Calculated properties

Experiment gives PtGe (Pnma) a formation enthalpy of -91 kJ/mol (by direct synthesis calorimetry). According to WC, MnP-type PtGe (Pnma) (remark: doubtful: it includes the strain energy of another functional's geometry) has a formation energy of -0.45 eV/atom. At the MACE-MPA-0 (machine-learned potential) level, the neutral point defect V_O (next to 6 Ce) in Ce2LaO3 (P-3m1) (24-atom cell, chemical potentials of the pure elements) shows a formation energy of 6.89 eV. According to DFT-r2SCAN, the (010) face of LiCaN (Pnma) (slab thickness = 5.4 Å) has an electron affinity of 2.46 eV. At the DFT-PBEsol level, Ca2Cu6P5 (Fmmm) (remark: doubtful: it relaxed to a cell whose proportions differ from the given one's by over 8%) shows a density of states within about 0.4 eV of the Fermi level of 0.208 states/eV per atom.